1. LaLu₃N₂Se₂F₂ (Cm), +1% biaxial strain in the (010) plane: r²SCAN (remark: without LO-TO splitting) highest phonon wavenumber at q = 0 (without LO–TO splitting) 594 1/cm
2. KScO₂ (P6₃/mmc): PBEsol (remark: without LO-TO splitting) highest phonon wavenumber at q = 0 (without LO–TO splitting) 596 1/cm
3. Ti2W (I4/mmm): HISS (remark: without LO-TO splitting) highest phonon wavenumber at q = 0 (without LO–TO splitting) 308 1/cm
4. BiSBr (P2₁/m): LDA (remark: without LO-TO splitting) highest phonon wavenumber at q = 0 (without LO–TO splitting) 259 1/cm; vs expt.: BiSBr (Pnma): highest zone-centre phonon = 287 cm⁻¹ (at room temperature, by Raman spectroscopy, on crystals)
5. Sn₅S₃Te₂ (C2/m): PBEsol (remark: without LO-TO splitting) highest phonon wavenumber at q = 0 (without LO–TO splitting) 188 1/cm
6. WMoRhCu (Pmmm), on the lattice of WMoRhPt: HSE06 (remark: without LO-TO splitting) highest phonon wavenumber at q = 0 (without LO–TO splitting) 211 1/cm
7. NbPt (Pmma), +0.8% uniaxial strain along [001]: r²SCAN (remark: without LO-TO splitting) highest phonon wavenumber at q = 0 (without LO–TO splitting) 203 1/cm
8. MgAg2GeSe4 (I-4): r²SCAN (remark: without LO-TO splitting) highest phonon wavenumber at q = 0 (without LO–TO splitting) 279 1/cm
9. CsRbV2P4 (F-43m): PBEsol (remark: without LO-TO splitting) highest phonon wavenumber at q = 0 (without LO–TO splitting) 522 1/cm
10. Y₂AgO₂ (I4/mmm): HSE06 (remark: without LO-TO splitting) highest phonon wavenumber at q = 0 (without LO–TO splitting) 523 1/cm
11. Ba₄Mg₂CuAuSn₄ (Imm2): PET-OMat-S (machine-learned potential) (remark: without LO-TO splitting) highest phonon wavenumber at q = 0 (without LO–TO splitting) 262 1/cm
12. W₆MoRh (Cmmm): SevenNet-l3i5 (machine-learned potential) (remark: without LO-TO splitting) highest phonon wavenumber at q = 0 (without LO–TO splitting) 215 1/cm